| Formula | Space group | Case | experiment | Theory | Remark | Volume [Å³ per atom] |
|---|---|---|---|---|---|---|
| Sr₂AuSb | No. 225 | - | - | r²SCANh | - | 31 |
| Ni₃ZnO₇ | No. 148 | biaxial ε_∥ = -1%, (0001) plane | - | GGA-PBEsol | - | 10 |
| Pb₄SnSe₃Te₂ | No. 166 | - | - | PBE0 | - | 31 |
| Sr2MnTaO6 | Fm-3m | - | - | r²SCAN | - | 13 |
| CdHg₃Zn₄Se₈ | No. 156 | biaxial ε_∥ = -1.6%, (10-10) plane | - | Hartree-Fock | - | 28 |
| HfRu₂Cu | No. 123 | pressure: 8 GPa | - | r²SCAN | - | 14 |
| PtAgIr6 | P4/mmm | - | - | BEEF-vdW | - | 15 |
| Y₂W | No. 139 | pressure: 8 GPa | - | HSE03 | - | 23 |
| CaCu5-type LaNi₅ | - | - | volume 14.42 Å³/atom (diffraction) | GGA-PBEsol | - | 14 |
| CrPd₂ | No. 69 | - | - | GGA-PBEsol | - | 14 |
| Na2ThSb2 | P-3m1 | - | - | r²SCAN+SOC | - | 32 |
| Nb₇Pt | No. 166 | - | - | GGA-PBEsol | - | 17 |
| LaO₃ | No. 63 | - | - | BLYP | - | 14 |
| B5AlN4As2 | R3 | - | - | GFN1-xTB (tight binding) | - | 9 |
| InB3P3As | Cm | - | - | r²SCAN | - | 15 |
| ZrTi₇Au₂Ag₂ | No. 107 | biaxial ε_∥ = +1.5%, (001) plane | - | EAM (force field) | doubtful: it relaxed to a cell whose proportions differ from the given one's by over 8% | 19 |
| Ni₂ZnSn₄ | No. 166 | - | - | r²SCAN | - | 19 |
| Cr₃GaC₂ | No. 194 | -0.5% uniaxial deformation along [11-20] | - | PET-OMat-S (machine-learned potential) | - | 10 |
| Ta₃WB₃ | No. 160 | - | - | r²SCAN | - | 13 |
| NiPd₃Au₃Al | No. 15 | - | - | EAM (force field) | doubtful: it relaxed to a cell whose proportions differ from the given one's by over 8% | 15 |
| Nb₃Mo₁₃ | No. 38 | pressure: 10 GPa | - | GGA-PBEsol | - | 15 |
| PtAgF6 | R-3 | at 4 GPa | - | r²SCAN | - | 13 |
| HgZnSSe | No. 186 | - | - | GGA-PBEsol | - | 24 |
| NiTlSe | C2/m | - | - | HSE | doubtful: it relaxed to a cell whose proportions differ from the given one's by over 8% | 23 |
| CuGaSi2O6 | R3 | -1% biaxial strain in the (0001) plane | - | BLYP | - | 10 |
| Cs₂CaSnO₄ | No. 10 | - | - | GGA-PBEsol | - | 17 |
| RuRh8 | I4/mmm | -1% biaxial strain in the (001) plane | - | GFN1-xTB (tight binding) | - | 14 |
| inverse Heusler Fe₂CoSi | - | - | - | GGA-PBEsol | - | 11 |
| C₁₈H₁₂Br₄ | No. 2 | biaxial ε_∥ = +2.4%, (001) plane | - | HSE06+D3 | - | 14 |
| Ca₂Cd₃Cu₂ | No. 12 | biaxial ε_∥ = +0.8%, (001) plane | - | PET-OMat-S (machine-learned potential) | - | 22 |
| IrCo₂AgAl₄ | No. 12 | ordered, space group R-3m | - | GGA-PBEsol | - | 13 |
| Li₅Al₂ | No. 15 | - | - | GGA-PBEsol | - | 17 |